Calculated properties

- CsOsF<sub>6</sub> (R-3m): r2SCAN meta-GGA elastic stiffness constant C<sub>44</sub> 1.55 GPa, largest atomic spin magnetic moment 2.286 μB
- CrPt<sub>4</sub>Ni<sub>3</sub> (I4/mmm): PET-OMat-S (machine-learned potential) V/N 14 Å³ per atom
- MoNi<sub>3</sub> (Pmmn), +0.8% equibiaxial strain in (001): r2SCAN meta-GGA unit-cell parameter a 4.232 Å, b-axis lattice constant 5.017 Å, c-axis length 4.390 Å, crystal density 9.693 g/cm3, mean NN distance 2.497 Å, minimum first-shell coordination distance d<sub>min</sub> of Mo 2.509 Å; vs expt.: MoNi3 (oP8, Pmmn): a = 5.06 Å (on the paper's own axes)
- CuPS<sub>3</sub> (P4<sub>2</sub>/mnm), pressurized to 1 GPa: GAM calculated bandgap energy 1.5 eV; vs expt.: CuPS3 (P42/mnm) at ambient pressure: band gap = 2.2 eV (298 K, UV-vis diffuse reflectance)
- MnFe4Al3 (P4/mmm), +2% uniaxial strain along [001], other dimensions held: DFT-LDA (remark: doubtful: the cells may be in different spin or electronic states, so their differences needn't come from the stated change) electronic DOS in a window of about ±0.2 eV centered on the Fermi energy 1.073 states/eV per atom, DOS spin polarization near E<sub>F</sub> 3.98 %, largest atomic spin magnetic moment 1.498 μB, spin-orbit-induced magnetic anisotropy energy (positive for an easy axis) 0.021 meV atom⁻¹, volumetric magnetocrystalline anisotropy K<sub>mc</sub> (positive for easy axis, negative for easy plane) 0.302 MJ/m³, atomic orbital magnetic moment (most magnetic element) 0.020 μB
- CuNb<sub>2</sub>O<sub>6</sub> (P4<sub>2</sub>/mnm): HSE06 hybrid DFT unit-cell parameter a 4.775 Å, c-axis length 8.961 Å, crystal density 5.612 g/cm3, mean NN distance 1.972 Å; vs expt.: CuNb2O6 (phase not stated): density = 5.6 g/cm³
- Pb<sub>4</sub>MgS<sub>3</sub>Se<sub>2</sub> (I4mm), +1.5% [100]/[001] shear strain: AM05 (remark: doubtful: the cells may differ in a second way, such as a distortion that only some of them made, so their differences needn't come from the stated change) electron band mass 0.38 m_0
- La2N3 (P-3m1): DFT-LDA enthalpy of formation -0.6 eV per atom
- Al6Si5 (R-3c): HSE06 hybrid DFT electron band mass 0.24 m_0
- C<sub>6</sub>H<sub>6</sub>BrN (P2<sub>1</sub>/m), pressurized to 1.5 GPa: r2SCAN+rVV10 calculated bandgap energy 3.8 eV
- TiCr<sub>3</sub>C<sub>2</sub>N<sub>2</sub> (C2/m): HSE06 hybrid DFT electronic DOS in a window of about ±0.2 eV centered on the Fermi energy 0.141 states/eV per atom
- Ga<sub>2</sub>SbPAs<sub>2</sub> (Imm2), with the lattice vectors of Ga<sub>2</sub>AlPAs<sub>2</sub>: rSCAN electronic DOS in a window of about ±0.2 eV centered on the Fermi energy 0.358 states/eV per atom
- Cs<sub>3</sub>SF (Pm-3m), with the lattice vectors of Rb<sub>3</sub>SF: DSH calculated direct band gap 4.449 eV
- Cd<sub>5</sub>Hg<sub>2</sub>STe<sub>6</sub> (Cm): Stillinger-Weber (force field) modulus of rigidity (Hill average) 19.63 GPa, aggregate Young's modulus Y (VRH) 51.38 GPa, ν (Hill average) 0.308, polycrystalline longitudinal elastic wave velocity v<sub>l</sub> 3.320 km s⁻¹, v<sub>t</sub> (polycrystal) 1.747 km s⁻¹, Debye temperature from elastic wave velocities 182.3 K
- In<sub>2</sub>Ga<sub>3</sub>N<sub>5</sub> (R3m), +1% strain along [11-20], no Poisson relaxation: BLYP calculated direct band gap 0.309 eV; vs expt.: In2Ga3N5 (alloy, P63mc): band gap = 2.05 eV (film, optical transmission)
- NbC (P-6m2), -0.8% uniaxial strain along [0001]: SevenNet-0 (machine-learned potential) V/N 12 Å³ per atom; vs expt.: unstrained NbC (Fm-3m): volume = 11.16 Å³/atom (diffraction)
- Mn<sub>3</sub>AlTe<sub>6</sub> (Pm), pressurized to 4.5 GPa: r2SCAN meta-GGA calculated bandgap energy 0.0 eV
- TaPt<sub>6</sub>Sn (P4/mmm): DFT (PBEsol) (remark: without LO-TO splitting) highest Γ-point phonon frequency 177 1/cm
- AgCNS (C2/c), -3% uniaxial strain along [100]: evGW0@r2SCAN calculated bandgap energy 4.0 eV; vs expt.: AgCNS (C2/c): band gap = 3.4 eV (powder, nanostructure, diffuse reflectance)
- FeRh<sub>4</sub>ZnSn<sub>2</sub> (P4/mmm): r2SCAN meta-GGA (remark: not the ground state) enthalpy of formation -0.4 eV per atom
- LaCeMn<sub>2</sub>Al<sub>6</sub> (Fm-3m): DFT (PBEsol) DOS spin polarization near E<sub>F</sub> 70.31 %, modulus of rigidity (Hill average) 61.88 GPa, aggregate Young's modulus Y (VRH) 152.8 GPa, elastic stiffness constant C<sub>11</sub> 253.9 GPa, elastic stiffness constant C<sub>12</sub> 17.16 GPa, elastic stiffness constant C<sub>44</sub> 38.83 GPa
- Sc<sub>3</sub>RhCu<sub>2</sub>Al<sub>3</sub> (P-62m): MS-B86bl enthalpy of formation -0.6 eV per atom
- Ga5P2As2Sb (C2): TASK (remark: doubtful) electron band mass 0.18 m_0
- ZrTi<sub>3</sub>Se<sub>6</sub>Te<sub>2</sub> (P3m1): r2SCAN+rVV10 electronic DOS in a window of about ±0.4 eV centered on the Fermi energy 0.342 states/eV per atom
- C4H12F4O2S2Sn2 (P-1): rVV10 (remark: without LO-TO splitting) highest Γ-point phonon frequency 3075 1/cm
- SnGe<sub>3</sub>Se<sub>2</sub>Te<sub>2</sub> (Pm): rev-vdW-DF2 V/N 27 Å³ per atom
- MgHfBi (P4/nmm): r2SCAN meta-GGA enthalpy of formation -0.3 eV per atom
- SiSe<sub>2</sub> (P-3m1): rVV10 (remark: doubtful: the gap is so narrow that the bands may be inverted) electron band mass 0.30 m_0
- HfPdAg (I4mm), uniaxially strained by +1% along [110]: CHGNet 0.3.0 (machine-learned potential) V/N 18 Å³ per atom
- InGa<sub>4</sub>P<sub>4</sub>Sb (Imm2): GFN1-xTB (tight binding) (remark: without LO-TO splitting) highest Γ-point phonon frequency 353 1/cm
- CdSnSTe (P21/m): r2SCAN meta-GGA enthalpy of formation -0.4 eV per atom
- SrNiSeO<sub>6</sub> (P312), with the lattice vectors of SrNiTeO<sub>6</sub>: HSE06 hybrid DFT calculated bandgap energy 2.8 eV